Simulation summary

[PBEsol] Al3Co4Fe2Nb3 in #164: crystallographic density Dx = 7.70 g/cc, E_hull (compound itself excluded from the hull) = 16 meV per atom, density of states at the Fermi energy = 0.43 per eV per atom
[r2SCAN] Zn2Cu2O3 in #3: crystallographic density Dx = 5.93 g/cc, E_hull (compound itself excluded from the hull) = 55 meV per atom, cohesion energy = 3.85 eV per atom
[r2SCAN+rVV10] SrB2O5H2 in #14: shear modulus = 65 GPa, modulus of elasticity in tension = 165 GPa
[r2SCAN+rVV10] GaInPb2Te5 in #14: calculated Eg (direct) = 1.34 eV
[r2SCAN+U] FeGaO3 in Cm: largest site-resolved magnetic moment = 3.97 μB, saturation magnetic polarisation Js = 0.00 T, energetic preference for ferromagnetism over the lowest-lying alternative ordering = -152 meV per magnetic atom; vs experiment: FeGaO3 (Pc2_1n, Pna21): ordered moment 4.5 μB (for Fe, Fe2 site); FeGaO3 (orthorhombic Pc2_1n, Pna21): saturation moment per atom 0.09 μB (ceramic, 5 K, vibrating sample magnetometry)
[the relaxation of a second structure type (r2SCAN)] MgNaSb in #216: change in DFT band gap on transformation to the ZrBeSi-type structure = -0.80 eV, volume difference of the ZrBeSi-type polymorph relative to the original structure = -4.4 %
[r2SCAN+U] AlMnF7 in #14 (remark: the magnetic order is undecided): magnetic moment = 0.33 μ_B/atom
[r2SCAN+rVV10] Be2AlPN4 in Pc: formation enthalpy = -1.34 eV per atom
[r2SCAN+rVV10] NbCo2As3 in C2/m: crystallographic density Dx = 8.05 g/cc, E_hull (compound itself excluded from the hull) = 133 meV per atom, cohesion energy = 4.61 eV per atom, density of states at the Fermi energy = 0.41 per eV per atom
[r2SCAN] SnIr6ScB in #216: K0 = 273 GPa
[r2SCAN] Mn4WNb in #216: K0 = 116 GPa
[r2SCAN] RhIr2S4 in Fd-3m: volume = 17.2 Å³ per atom
[r2SCAN+U+rVV10] Fe3BiO6 in #33: largest site-resolved magnetic moment = 3.88 μB, saturation magnetic polarisation Js = 0.00 T, energetic preference for ferromagnetism over the lowest-lying alternative ordering = -153 meV per magnetic atom
[r2SCAN] AlFe16Ti4Si11 in #139: K0 = 259 GPa
[r2SCAN] ThVC2 in P63/mmc: formation enthalpy = -0.18 eV per atom
[r2SCAN] cadmium polonide in #136: magnetic moment = 0.00 μ_B/atom